Computed values

Task: estimate the PBE+D3(BJ) result for Sn3Ge3N8 in R-3m (+2.25% biaxial strain in the (0001) plane).
Answer: calculated band gap 0.6 eV

Task: estimate the DFT-LDA result for ZnNaO4 in P2/m.
Answer: density of states within about 0.2 eV of the Fermi level 0.703 states/eV per atom

Q: What does GGA-PBE give for a sheet of HfO2 (-1.2% biaxial strain in its plane)?
A: The lowest optical phonon at the zone centre (negative if imaginary) is 292.4 cm⁻¹.

Q: What does r²SCAN give for SnTiS4 in Imma?
A: The calculated smallest direct gap is 0.178 eV.

Q: What does PBE+D3(BJ) give for CdI2-type HfS2 (-3% biaxial strain in the (0001) plane, other dimensions held)?
A: The energy relative to the unstrained cell is 24.12 meV/atom and the mean in-plane stress, positive in tension is -5.878 GPa.

Task: estimate the GGA-PBEsol result for Mn2PAs in Pmn2_1 (-1.5% biaxial strain in the (001) plane).
Answer: lattice constant a 3.182 Å, lattice constant b 5.220 Å, lattice constant c 5.943 Å, density 7.258 g/cm³, mean distance to the nearest neighbour 2.275 Å and shortest distance from As to its first shell of neighbours 2.324 Å

Task: estimate the PET-OMat-S (machine-learned potential) result for stishovite (SiO2).
Answer: bulk modulus 266 GPa
Experiment gives it a bulk modulus of 302 GPa (rutile-type (stishovite), ultrasonic interferometry).

Task: estimate the PET-OMAD-S (machine-learned potential) result for Cs2TiBrI5 in I4mm.
Answer: volume 39 Å³/atom